Q: What does r2SCAN+D3(BJ) give for Sr2H4SeS3 (#8) (-1% uniaxial strain along [001])?
A: The length of lattice vector a is 14.32 angstrom, the lattice parameter b is 4.699 angstrom, the lattice parameter c is 8.009 angstrom, the density ρ is 2.643 g cm⁻³, the mean nearest-neighbour distance is 1.695 angstrom and the minimum first-shell distance around S is 1.341 angstrom.

Q: What does r2SCAN give for In4AsPSb2 (#82) (+1% uniaxial strain along [001])?
A: The length of lattice vector a is 6.264 angstrom, the lattice parameter c is 12.63 angstrom, the density ρ is 5.419 g cm⁻³, the mean nearest-neighbour distance is 2.655 angstrom, the minimum first-shell distance around P is 2.586 angstrom and the longest P–X distance (X = first-shell neighbor) is 2.586 angstrom.

Task: estimate the r2SCAN result for Cd2SeTe (#160) (+2% uniaxial strain along [0001]).
Answer: length of lattice vector a 4.463 angstrom, lattice parameter c 22.44 angstrom, density ρ 5.551 g cm⁻³, mean nearest-neighbour distance 2.715 angstrom, minimum first-shell distance around Se 2.671 angstrom and longest Se–X distance (X = first-shell neighbor) 2.711 angstrom

Q: What does r2SCAN give for GaMg2Si (#38)?
A: The length of lattice vector a is 3.915 angstrom, the lattice parameter b is 4.108 angstrom, the lattice parameter c is 9.535 angstrom, the density ρ is 3.170 g cm⁻³, the mean nearest-neighbour distance is 2.582 angstrom and the minimum first-shell distance around Ga is 2.465 angstrom.

Q: What does r2SCAN give for brownmillerite In2Ba2O5 (+2.4% uniaxial strain along [100])?
A: The length of lattice vector a is 17.11 angstrom, the lattice parameter b is 6.067 angstrom, the lattice parameter c is 5.942 angstrom, the density ρ is 6.291 g cm⁻³, the mean nearest-neighbour distance is 2.217 angstrom and the minimum first-shell distance around In is 2.055 angstrom.
In the lab, In2Ba2O5 (Ima2) shows a = 16.754, b = 6.105, c = 5.973 Å (diffraction, on the paper's own axes).

Q: What does r2SCAN+D3(BJ) give for HfSnPt2Se8 (P2/m) (+1.2% uniaxial strain along [100])?
A: The length of lattice vector a is 6.462 angstrom, the lattice parameter b is 3.751 angstrom, the lattice parameter c is 11.78 angstrom, the density ρ is 7.673 g cm⁻³, the mean nearest-neighbour distance is 2.559 angstrom and the minimum first-shell distance around Se is 2.517 angstrom.

Task: estimate the r2SCAN result for Ga5N2As2Sb (#160) (+1% biaxial strain in the (0001) plane).
Answer: length of lattice vector a 3.790 angstrom, lattice parameter c 46.62 angstrom, density ρ 5.568 g cm⁻³, mean nearest-neighbour distance 2.188 angstrom, minimum first-shell distance around As 2.368 angstrom and longest As–X distance (X = first-shell neighbor) 2.470 angstrom

Q: What does PBEsol give for NbTaK2O6 (#160)?
A: The length of lattice vector a is 5.646 angstrom, the lattice parameter c is 13.84 angstrom, the density ρ is 5.841 g cm⁻³ and the mean nearest-neighbour distance is 2.108 angstrom.

Q: What does r2SCAN give for SnCdPb2Te4 (#99) (-2.4% biaxial strain in the (110) plane)?
A: The length of lattice vector a is 4.491 angstrom, the lattice parameter c is 12.40 angstrom, the density ρ is 7.677 g cm⁻³, the mean nearest-neighbour distance is 3.025 angstrom, the minimum first-shell distance around Pb is 3.110 angstrom and the longest Pb–X distance (X = first-shell neighbor) is 3.269 angstrom.

Task: estimate the r2SCAN result for Ga4Sb3P (#215) (-3% uniaxial strain along [111]).
Answer: length of lattice vector a 5.927 angstrom, density ρ 5.389 g cm⁻³, mean nearest-neighbour distance 2.484 angstrom, minimum first-shell distance around Sb 2.593 angstrom, longest Sb–X distance (X = first-shell neighbor) 2.629 angstrom and mean lateral strain ε_lat 0.607 %

Task: estimate the r2SCAN result for Zn2Pt2Ba (#139).
Answer: length of lattice vector a 4.363 angstrom, lattice parameter c 10.97 angstrom, density ρ 10.46 g cm⁻³, mean nearest-neighbour distance 2.741 angstrom, minimum first-shell distance around Pt 2.583 angstrom and longest Pt–X distance (X = first-shell neighbor) 2.721 angstrom

Q: What does r2SCAN give for Cs2HfBr5I (I4mm) (-1% uniaxial strain along [110])?
A: The length of lattice vector a is 7.867 angstrom, the lattice parameter c is 11.17 angstrom, the density ρ is 4.665 g cm⁻³, the mean nearest-neighbour distance is 2.935 angstrom, the minimum first-shell distance around Hf is 2.611 angstrom and the longest Hf–X distance (X = first-shell neighbor) is 2.877 angstrom.

Q: What does r2SCAN give for half-Heusler AlLiSi?
A: The length of lattice vector a is 5.910 angstrom, the density ρ is 1.995 g cm⁻³ and the mean nearest-neighbour distance is 2.559 angstrom.
In experiments on it, a = 5.922 Å (MgAgAs type).

Task: estimate the HSE06 result for Ba3In2O6 (I4/mmm).
Answer: length of lattice vector a 4.193 angstrom, lattice parameter c 21.63 angstrom, density ρ 6.441 g cm⁻³, mean nearest-neighbour distance 2.247 angstrom, minimum first-shell distance around Ba 2.557 angstrom and longest Ba–X distance (X = first-shell neighbor) 2.774 angstrom
When it is measured, a = 4.187, c = 21.704 Å (diffraction).

Q: What does rVV10 give for Sn4S3SeTe4 (#156)?
A: The length of lattice vector a is 4.003 angstrom, the lattice parameter c is 24.62 angstrom, the density ρ is 5.640 g cm⁻³ and the mean nearest-neighbour distance is 2.828 angstrom.

Q: What does r2SCAN give for Ga2Ni3Mn (#164)?
A: The length of lattice vector a is 4.069 angstrom, the lattice parameter c is 5.028 angstrom, the density ρ is 8.533 g cm⁻³, the mean nearest-neighbour distance is 2.455 angstrom, the minimum first-shell distance around Ni is 2.425 angstrom and the longest Ni–X distance (X = first-shell neighbor) is 3.037 angstrom.